First-principles data

Task: estimate the DFT (PBE) result for FeAu2Ni (P4/mmm).
Answer: V/N 14.7 Å3/atom

Q: What does DFT (PBEsol) give for Ge<sub>3</sub>As<sub>4</sub> (P6<sub>3</sub>/m)?
A: The V/N is 26.3 Å3/atom.

Q: What does Stillinger-Weber (force field) give for HgCd<sub>3</sub>S<sub>2</sub>Se<sub>2</sub> (P3m1)?
A: The V/N is 26.3 Å3/atom.

Task: estimate the SevenNet-0 (machine-learned potential) result for LiCo<sub>2</sub>O<sub>4</sub> (P2/m).
Answer: V/N 9.6 Å3/atom

Task: estimate the WC result for CdMg<sub>2</sub>Sb<sub>2</sub> (P-3m1).
Answer: V/N 26.3 Å3/atom

Task: estimate the AM05 result for Li<sub>2</sub>MnCoP<sub>2</sub> (P-4m2).
Answer: V/N 13.0 Å3/atom

Q: What does DFT (PBEsol) give for V<sub>3</sub>Mn<sub>3</sub>Sn<sub>2</sub> (Pm) (-1% uniaxial strain along [010])?
A: The V/N is 14.0 Å3/atom.

Q: What does DFT (PBE) give for GaSc<sub>3</sub>O<sub>6</sub> (Cm)?
A: The V/N is 11.9 Å3/atom.

Q: What does DFT (PBEsol) give for HfSi2C3 (P3m1)?
A: The V/N is 12.1 Å3/atom.

Task: estimate the DFT (PBEsol) result for MgZnS<sub>2</sub> (P4/mmm).
Answer: V/N 16.6 Å3/atom

Q: What does PET-OMAD-S (machine-learned potential) give for AuSn (P3m1)?
A: The V/N is 23.7 Å3/atom.
When AuSn (P63/mmc) is measured, the volume is 22.35 Å³/atom (diffraction).

Q: What does DFT (PBE) give for NaLiNb<sub>2</sub>O<sub>6</sub> (Cmmm)?
A: The V/N is 11.9 Å3/atom.

Task: estimate the WC result for ZrVN<sub>2</sub> (P-3m1) (remark: doubtful).
Answer: V/N 10.5 Å3/atom

Task: estimate the DFT (PBE) result for BaSrZr<sub>2</sub>O<sub>6</sub> (Pmm2) (+1.5% biaxial strain in the (001) plane).
Answer: V/N 15.2 Å3/atom

Q: What does RPBE give for CuAu-ordered Ga<sub>2</sub>AsSb?
A: The V/N is 27.8 Å3/atom.

Task: estimate the PET-OMAD-S (machine-learned potential) result for HfZrO4 (Pc) (-1.6% biaxial strain in the (001) plane).
Answer: V/N 10.8 Å3/atom